Simulation summary

Compound & Symmetry & System & Functional & Remark & Result & lab value \\
\hline
Fe$_{2}$CoNi & Pmmm & (110)-oriented surface, thickness t = 4.1 Å & DFT (PBEsol) & - & electronic DOS in a window of about ±0.2 eV centered on the Fermi energy 1.026 states/eV per atom; spin polarization near the Fermi level -66.34 %; largest atomic spin magnetic moment 2.924 Bohr magnetons & - \\
Sn$_{2}$Ge$_{3}$Si$_{3}$ & P1 & $\mathrm{Al_{Sn}}$ center (next to 3 Si and 1 Sn), 1/8 substitution & MACE-MPA-0 (machine-learned potential) & - & energy of substitution 0.03 eV & - \\
AgCuAl$_{6}$ & Pmmm & $\mathrm{Zn_{Cu}}$ center, 1/4 substitution & SCAN & doubtful: it includes the strain energy of another functional's geometry & energy of substitution 0.37 eV & - \\
MgHfRe$_{2}$Fe$_{2}$ & Pm & neutral $\mathrm{V_{Re}}$ center (site 3 of 4), 36-atom host supercell & DFT (PBEsol) & - & electronic DOS in a window of about ±0.4 eV centered on the Fermi energy 0.913 states/eV per atom; spin polarization near the Fermi level -4.92 %; largest atomic spin magnetic moment 1.437 Bohr magnetons & - \\
PtGe$_{2}$ & Pnnm & (010)-oriented surface, thickness t = 12.4 Å & DFT (LDA) & - & electronic DOS in a window of about ±0.2 eV centered on the Fermi energy 0.443 states/eV per atom & - \\
FeRu$_{3}$ & - & (0001) film, roughly 8 Å in thickness, outermost Fe sites occupied by Pd & DFT (PBEsol) & doubtful & largest atomic spin magnetic moment 0.324 Bohr magnetons & - \\
Zr$_{2}$NiZnGe$_{2}$ & Immm & (010)-oriented surface, thickness t = 5.7 Å & DFT (PBEsol) & - & E$_{vac}$ − E$_{F}$ 4.20 eV & - \\
Ti2GaAl & Pmmm & (110) surface, 4.6 Å film & DFT (PBE) & - & electronic DOS in a window of about ±0.2 eV centered on the Fermi energy 1.637 states/eV per atom & - \\
Ti2ZrCN2 & I4mm & - & DFT (LDA) & - & electronic DOS in a window of about ±0.2 eV centered on the Fermi energy 0.336 states/eV per atom & - \\
HfSbCl & P3m1 & - & rSCAN & doubtful: it includes the strain energy of another functional's geometry & formation energy from the elements -0.92 eV atom⁻¹ & - \\
Si$_{2}$CGe & P3m1 & - & DFT (PBE) & - & a-axis length 3.468 Å; unit-cell edge length c 5.978 Å & - \\
In2Ga4P5As & Pm & - & PET-OMAD-S (machine-learned potential) & - & B$_{0}$ 71 GPa & - \\
W$_{3}$GeSi$_{5}$ & Cm & neutral $\mathrm{V_{W}}$ center (next to 10 Si), 27-atom host supercell & DFT (PBE) & - & electronic DOS in a window of about ±0.4 eV centered on the Fermi energy 0.168 states/eV per atom & - \\
2H-ZnSe & - & (11-20)-oriented surface, thickness t = 7.9 Å & PBE0@PBE & - & computed energy band gap 3.91 eV & bulk ZnSe (wurtzite, P63mc): band gap 2.8 eV (300 K, direct) \\
vacancy-ordered double perovskite Cs2SnCl6 & Fm-3m & - & SevenNet-0 (machine-learned potential) & - & atomic volume 34.8 A^3/atom & volume 30.97 Å³/atom (diffraction) \\
Ge3Si3N8 & Imm2 & - & DFT (r2SCAN) & - & computed widest band gap in the vicinity of the Fermi level 2.695 eV; computed ε(lowest unoccupied) − ε(highest occupied) 2.695 eV & - \\
NbSSe & P-3m1 & sheet, layer count 1 & DFT (PBEsol) & - & electronic DOS in a window of about ±0.2 eV centered on the Fermi energy 0.899 states/eV per atom & - \\
1T-HfSe$_{2}$ & P-3m1 & sheet, number of layers: 4 & r²SCAN+rVV10 & - & ionisation energy 5.78 eV & - \\
La$_{3}$Sc$_{2}$GaTe$_{9}$ & P31m & - & DFT (r2SCAN) & doubtful: it includes the strain energy of another functional's geometry & formation energy from the elements -1.29 eV atom⁻¹ & - \\
GeSb$_{2}$Se$_{2}$Te$_{2}$ & R3m & sheet, layer count 1 & rev-vdW-DF2 & doubtful & electron affinity (EA) 4.27 eV & - \\
WAl12 & Im-3 & (001) surface, 3.8 Å film & DFT (PBE) & doubtful: it includes the strain energy of another functional's geometry & surface energy σ 1.23 J m-2 & - \\
Ni$_{2}$AsI & P-6m2 & (11-20)-oriented surface, thickness t = 5.6 Å & DFT (PBE) & - & surface energy σ 0.27 J m-2 & - \\
corundum-type In2O3 & R-3c & - & PET-OMat-S+D3(BJ) (machine-learned potential) & - & atomic volume 13.0 A^3/atom & volume 12.61 Å³/atom (diffraction) \\
Ni$_{2}$GeSi & P2$_{1}$ & (001)-oriented surface, thickness t = 9.2 Å & r²SCAN+rVV10 & - & electronic DOS in a window of about ±0.2 eV centered on the Fermi energy 0.292 states/eV per atom & - \\
SrPtGe$_{3}$ & I4mm & neutral $\mathrm{V_{Pt}}$ center, 25-atom host supercell & DFT (PBEsol) & - & electronic DOS in a window of about ±0.4 eV centered on the Fermi energy 0.337 states/eV per atom & - \\
CoCu$_{2}$Al & P4mm & $\mathrm{Pt_{Cu}}$ center (next to 2 Al, 4 Co and 8 Cu), 1/16 substitution & DFT (PBEsol) & - & electronic DOS in a window of about ±0.4 eV centered on the Fermi energy 0.595 states/eV per atom; spin polarization near the Fermi level -4.70 %; total magnetization of the cell 1.67 Bohr magnetons; largest atomic spin magnetic moment 0.233 Bohr magnetons & - \\
Ga$_{2}$NAs & R3m & (11-20)-oriented surface, thickness t = 7.2 Å & DFT (PBEsol) & - & computed energy band gap 0.51 eV & - \\
Pt$_{3}$Au$_{2}$Cu & C2/m & (100)-oriented surface, thickness t = 12.7 Å & DFT (PBEsol) & - & surface energy σ 1.88 J m-2 & - \\
TiTaS$_{2}$Te$_{2}$ & C2/m & sheet, number of layers: 2 & DFT (LDA) & - & computed energy band gap 0.00 eV & - \\
clinopyroxene MgGeO3 & C2/c & (001) surface, 10.2 Å film & PBE+D3 & - & computed E$_{g}$ (direct) 2.728 eV & bulk MgGeO3 (Pbca): optical gap 5.68 eV (polycrystal, 295 K, diffuse reflectance) \\
TiAu$_{2}$ & I4/mmm & (110)-oriented surface, thickness t = 7.2 Å & DFT (LDA) & - & E$_{vac}$ − E$_{F}$ 5.00 eV & - \\
Zn4S3Se & P3m1 & (11-20) surface, 3.8 Å film & DFT (PBEsol) & - & electron affinity (EA) 3.17 eV & - \\